PBE+D3+SOC gives trigonal Se in P3121 (-1% uniaxial strain along [11-20]) (remark: doubtful: it relaxed to a cell whose proportions differ from the given one's by over 8%) an electron effective mass of 0.07 mₑ.
PET-OMat-S (machine-learned potential) predicts that BaB6 in Pm-3m (+3% biaxial strain in the (111) plane) (remark: without LO-TO splitting) has a top zone-centre optical mode of 1015 cm⁻¹.
revPBE predicts that Ba3O9SnTi2 in Cm, monoclinic (fixed Pb3Ti2SnO9 cell) has a calculated bandgap of 2.58 eV.
optB88-vdW gives Li5TaO5 in C2/m (+1.6% uniaxial strain along [100]) a calculated bandgap of 3.69 eV.
DFT-PBEsol predicts that Sc3AlN4 in P4/mmm (-2.4% uniaxial strain along [110]) (remark: without LO-TO splitting) has a top zone-centre optical mode of 730 cm⁻¹.
PET-OMat-S (machine-learned potential) predicts that Pb3Hg3Zn2Se8 in Cmm2 has a mean atomic volume of 32.2 Å^3/atom.
MACE-MPA-0 (machine-learned potential) gives C2Zr3 in P6_3/mmc, hexagonal a mean atomic volume of 15.9 Å^3/atom.
DFT-PBEsol gives CoRu in R-3m, rhombohedral (shear strain of +2.25% between the [11-20] and [0001] directions) (remark: not the ground state) a mean distance to the closest neighbouring atom of 2.521 Å, a min. Ru–1NN distance of 2.521 Å and a maximum first-shell Ru–neighbour separation r_max of 2.581 Å.
DFT-PBE predicts that Al3GaS6 in R3, rhombohedral has a Debye temperature (elastic) of 482.0 K.
PW91 predicts that K2SnCl6 in Fm-3m has an electron effective mass of 0.53 mₑ.
DFT-PBEsol gives Ag2InSn in P3m1, trigonal (-1.6% (0001) biaxial strain) (remark: doubtful) a near-Fermi-level density of states (DOS, window half-width ≈ 0.2 eV) of 0.372 states/eV per atom and a strain energy of 4.650 meV per atom.
DFT-PBEsol gives Mg6S5Se in P3m1, trigonal a lowest optical phonon frequency at Γ (imaginary shown as negative) of 37.34 cm⁻¹, a one-third of the trace of the high-frequency dielectric tensor of 4.231, a zero-frequency electronic refractive index (directional average) of 2.057 and a refractive index difference n_e − n_o of 0.007.
PET-OMat-S (machine-learned potential) predicts that GaIn2N4Y in Cm, monoclinic has a compression modulus of 119 GPa.
DFT-PBEsol gives LaPrSi4Zn6 in P6/mmm, hexagonal (-1.2% (0001) biaxial strain) a strain component in the direction normal to (0001) of 1.297 %.
DFT-PBEsol predicts that BaO6SrTi2 in Fm-3m, cubic has a crystallographic density D_x of 5.646 g/cm³, a mean distance to the closest neighbouring atom of 2.135 Å, a lattice constant a of 7.885 Å and an average distance from the Ti site to its 6 nearest neighbors of 1.971 Å.
In the lab, GaAs (F-43m) shows a longitudinal speed of sound of 5.15 km/s (acoustic velocity for backward Brillouin scattering), a transverse speed of sound of 3.35 km/s (300 K) and a Debye temperature of 360 K (effective value at 300 K). DFT-r2SCAN predicts that wurtzite GaAs in P63mc has a polycrystalline longitudinal sound velocity of 5.039 km s⁻¹, a v_t (polycrystal) of 2.972 km s⁻¹ and a Debye temperature (elastic) of 346.0 K.
DFT-PBE predicts that HfTaNbC3 in P-3m1 (P-3m1 order with 0% unlike pairs) has a mean atomic volume of 11.6 Å^3/atom.
DFT-PBEsol gives C5GeSi6 in Cm, monoclinic (-1.5% (010) biaxial strain) a near-Fermi-level density of states (DOS, window half-width ≈ 0.4 eV) of 0.100 states/eV per atom and a mean in-plane stress σ_∥ (positive = tensile) of -7.117 GPa.
vdW-DF-C09 predicts that HfPtS2Se2 in C2/m, monoclinic has a formation energy of -0.98 eV per atom.
DFT-PBEsol predicts that CuPt-ordered GaInP2 (+3% (0001) biaxial strain) has a hole effective mass (harmonic mean over directions) of 0.360 mₑ, a strain energy of 18.43 meV per atom and a mean in-plane stress σ_∥ (positive = tensile) of 4.188 GPa.
LDA (VWN) gives an isolated sheet of CrSe2 (+4% in-plane uniaxial strain perpendicular to the shortest lattice vector) a near-Fermi-level density of states (DOS, window half-width ≈ 0.2 eV) of 0.869 states/eV per atom, a spin polarization around the Fermi energy of 87.92 % and a maximum local spin moment of 2.326 Bohr magnetons.
HSE06@PBE predicts that α-Li3N has a calculated minimum direct energy gap of 2.246 eV.
DFT-r2SCAN predicts that La4ZrSi2O12 in R-3 (-0.8% biaxial strain in the (0001) plane) has a lattice constant a of 5.376 Å, a c lattice constant of 26.66 Å, a crystallographic density D_x of 6.681 g/cm³, a mean distance to the closest neighbouring atom of 1.955 Å, a min. Si–1NN distance of 1.750 Å and a maximum first-shell Si–neighbour separation r_max of 1.860 Å.
DFT-r2SCAN predicts that Co3RuSi8 in R-3m, rhombohedral (at 2 gigapascals) has a mean atomic volume of 12.9 Å^3/atom.
Measurements on unstrained CdF2 (Fm-3m) find a volume of 13.03 Å³/atom (diffraction). DFT (LDA) predicts that cubic CdF2 (+0.8% (111) biaxial strain) has a mean atomic volume of 12.4 Å^3/atom.
PBE+D3(BJ) predicts that Hf2Se4Te2Zr in C2/m, monoclinic has a min. Hf–1NN distance of 2.655 Å and a maximum first-shell Hf–neighbour separation r_max of 2.881 Å.
DFT-PBE predicts that HfO8Zr3 in P-4m2, tetragonal (+0.8% (001) biaxial strain) (remark: doubtful) has a hole effective mass (harmonic mean over directions) of 1.478 mₑ.
DFT-PBEsol gives HfN2Zr in P-6m2, hexagonal a lowest optical phonon frequency at Γ (imaginary shown as negative) of 156.6 cm⁻¹.
DFT (LDA) predicts that BaIn4Si3 in P4/mmm has a formation energy of -0.06 eV per atom.
DFT-PBE gives chalcostibite-type CuSbSe2 (+1.2% (010) biaxial strain) a strain energy of 1.447 meV per atom and a mean in-plane stress σ_∥ (positive = tensile) of 0.808 GPa.
PET-MAD-S 1.6 (machine-learned potential) gives As4Ga5P in R3m, rhombohedral a compression modulus of 66 GPa.
DFT (LDA) gives GeO4Si in P2_1, monoclinic a mean atomic volume of 13.8 Å^3/atom.